DFT results

| Formula | Space group | Case | Functional | Atomic volume [Å^3/atom] | expt. |
|---|---|---|---|---|---|
| ZnSnN2 | Pm | - | r2SCAN | 13.5 | - |
| AgVP2Se6 | C2 | - | PBE | 27.1 | volume 23.35 Å³/atom (diffraction) |
| LiSiBO4 | I-4 | - | PBE | 9.7 | volume 9.29 Å³/atom (diffraction) |
| Ta2Os | P-3m1 | - | PBE | 16.7 | - |
| YTeBr | Pmmn | - | r2SCAN+D4 | 35.2 | - |
| NiBe3Al2 | Cmcm | - | r2SCAN | 10.3 | - |
| NaCrCl3 | Pnma | - | r2SCAN+rVV10 | 21.1 | - |
| GaCrSe3 | Pnma | - | r2SCAN | 24.1 | volume 23.41 Å³/atom (diffraction) |
| Sc2ClF5 | Amm2 | - | r2SCAN+rVV10 | 18.9 | - |
| MgMnO2(OH)2 | Fdd2 | - | PBE | 7.9 | - |
| Cs2MgBr2Cl2 | Pnma | - | HSEsol | 36.5 | - |
| CuAu2TaTe4 | P-42m | - | r2SCAN+rVV10 | 28.4 | - |
| SrBe2Si2 | I4/mmm | - | PBE | 16.2 | - |
| Fe2(OH)2F4·3H2O | C2 | - | r2SCAN+U+rVV10 | 9.0 | - |
| Fe3O2F4 | Amm2 | - | r2SCAN+U | 11.4 | - |
| NbMn6Ga2Ge4 | P6/mmm | - | r2SCAN | 14.1 | - |
| RbKNb2O6 | Imm2 | spin polarization neglected | r2SCANh | 13.3 | - |
| MnZnSn | P4/nmm | - | r2SCAN | 18.3 | - |
| Mn4Se3S | R3m | - | PBE | 24.3 | - |
| Rb2HgSe2 | Ibam | - | r2SCAN | 35.9 | - |
| spinel Lu2MnSe4 | - | - | r2SCAN+rVV10 | 26.1 | - |
| Cd2GeSe4 | Pmn21 | - | HSEsol | 27.1 | - |
| TaTcTe4 | Pmmn | - | r2SCAN+rVV10 | 26.1 | - |
| Tc4CH | Cmcm | - | r2SCAN | 11.1 | - |